We ran PET-OMAD-S (machine-learned potential) on rhombohedral Mo₂NbB₆ (space group R-3m) and found that its G_VRH is 168.8 GPa, its VRH-averaged elastic modulus E is 419.6 GPa, its highest phonon frequency at q = 0 for the cell used in the calculation is 861.5 cm⁻¹, its mixing energy relative to NbB₂ and MoB₂ in the P6/mmm structure is 2.960 meV per atom, its ν (Hill average) is 0.243 and its polycrystalline P-wave velocity is 8.222 km/s.
When ilmenite SnCdO₃ is calculated with DFT (PBEsol), the crystallographic density Dx is 7.097 g/cm^3, the average nearest-neighbour interatomic distance is 2.095 Å, the a is 5.493 Å, the lattice parameter c is 14.99 Å and the Sn-site bond length averaged over the 6 nearest neighbours is 2.092 Å. As measured, it has a = 5.453, c = 14.96 Å. As measured, SnCdO3 (perovskite type, Pnma) has a density of 7.615 g/cm³ (X-ray cell volume).
When trigonal NaGe₂ (space group P-3m1) (on the lattice of SrGe2) is calculated with PET-OMAD-S (machine-learned potential), the wavenumber of the lowest-lying optical phonon at the Brillouin zone centre (negative if imaginary) is 109.1 cm⁻¹.
When cubic Mo₂WTa (space group Fm-3m) is calculated with r2SCAN meta-GGA, the V/N is 16 A^3/atom.